| compound | symmetry | theory | volume per atom [Å³/atom] | experiment |
|---|---|---|---|---|
| CaF2-type cobalt disilicide | - | PET-OMat (a learned potential that was trained on PBE), at its own relaxed structure and not DFT's | 13 | volume 12.87 Å³/atom (diffraction) |
| cadmium tin phosphide chalcopyrite | - | vdW-DF2 | 28 | - |
| dichromium nitride (Cr₂N) | P-31m | PET-OMATPES (a learned potential that was trained on r2SCAN), at its own relaxed structure and not DFT's | 10 | volume 9.97 Å³/atom (diffraction) |
| B2 RhGa | Pm-3m | DFT (PBE) | 14 | volume 13.55 Å³/atom (diffraction) |